DFT results

With DFT (r2SCAN), we obtain for vanadium molybdenum oxide (V3MoO6) (R32) a calculated energy gap of 0.00 eV.
With hybrid DFT (HSE06), we obtain for BaAgSF (P4/nmm) a calculated energy gap of 2.52 eV.
With hybrid DFT (HSE06), we obtain for calcium bismuth oxide (Ca4Bi2O) (I4/mmm) a calculated energy gap of 1.42 eV.
Calculations on yttrium indium selenide (YIn3Se6) (R3) with hybrid DFT (HSE06) yield a calculated energy gap of 1.07 eV.
Calculations on C6H3N2SBr (P-1) with hybrid DFT (HSE06) yield a calculated energy gap of 3.25 eV.
With hybrid DFT (HSE06), we obtain for Cr7(PO4)6 (P-1) a calculated energy gap of 2.24 eV.
Calculations on calcium platinum antimonide (CaPtSb) (Pnma) with r²SCAN+rVV10 yield a calculated energy gap of 0.00 eV.
With GW (G0W0 from HSE06), we obtain for Cd4TeSe3 (Pmm2) a calculated energy gap of 1.68 eV.
Calculations on monoclinic sodium dodecaborate with hybrid DFT (HSE06) yield a calculated energy gap of 6.76 eV.
With GW (G0W0 from HSE06), we obtain for monoclinic gallium sesquiselenide a calculated energy gap of 2.65 eV. In experiments on it, the band gap is 1.98 eV (β, 300 K, electrical).
With DFT (r2SCAN), we obtain for GdAs (Fm-3m) a calculated energy gap of 0.00 eV.
With hybrid DFT (HSE06), we obtain for CsBeScSe3 (Cmcm) a calculated energy gap of 2.57 eV.
With hybrid DFT (HSE06), we obtain for AuAsS (P2_1/c) a calculated energy gap of 0.40 eV.
Calculations on the Co-Sn compound Co5Sn7 (I4mm) with DFT (r2SCAN) yield a calculated energy gap of 0.00 eV.
Calculations on MnP-type PdSn with DFT (r2SCAN) yield a calculated energy gap of 0.00 eV. In the lab, PdSn (Pnma) shows a band gap of 0 eV (B31, a metal, no gap).
With hybrid DFT (HSE06), we obtain for Y7ScO12 (C2/c) a calculated energy gap of 5.54 eV.
Calculations on lithium calcium orthophosphate (P6_1) with hybrid DFT (HSE06) yield a calculated energy gap of 7.21 eV.
Calculations on wolframite-type magnesium wolframate with GW (G0W0 from HSE06) yield a calculated energy gap of 5.73 eV. Experiment gives it an optical gap of 4.17 eV (at an unstated temperature, by ultraviolet–visible spectroscopy, on a sample made by solid-state reaction).
With DD-RSH-CAM, we obtain for LiPN2 (I-42d) a calculated energy gap of 6.31 eV.
Calculations on Cs2B6H6 (Fm-3m) with hybrid DFT (HSE06) yield a calculated energy gap of 5.20 eV.
Calculations on platinum tin silicide (PtSnSi) (R-3m) with DFT-PBEsol yield a calculated energy gap of 0.00 eV.
With hybrid DFT (HSE06), we obtain for colquiriite-type LiCaFeF6 a calculated energy gap of 5.42 eV.
Calculations on δ-strontium metasilicate with DFT (r2SCAN) yield a calculated energy gap of 5.15 eV.
With hybrid DFT (HSE06), we obtain for potassium chromium oxide (KCr3O8) (C2/m) a calculated energy gap of 3.21 eV.